Measurements on MnCoGe (P63/mmc) find an ordered moment of 2.4 μB (hexagonal Ni2In-type, for Mn, NMR). According to HSE, hexagonal MnCoGe in P6_3/mmc has a total spin moment m_s of the cell of 53.34 Bohr magnetons and a highest spin moment of any atom of 3.762 Bohr magnetons.
At the GGA-PBEsol level, Ga replacing Mo in scheelite-type CaMoO4 (1 in 4) (remark: doubtful: it relaxed to a cell whose proportions differ from the given one's by over 8%) shows a total spin moment m_s of the cell of 3 Bohr magnetons and a highest spin moment of any atom of 0.481 Bohr magnetons.
At the GGA-PBEsol level, Re replacing Si in hexagonal Bi2Si3O9 in P6_3/m (1 in 6) shows a total spin moment m_s of the cell of 1 Bohr magnetons.
According to N12, O replacing F in rhombohedral KSnF3 in R-3 (16.7% O) has a total spin moment m_s of the cell of 1 Bohr magnetons and a highest spin moment of any atom of 0.323 Bohr magnetons.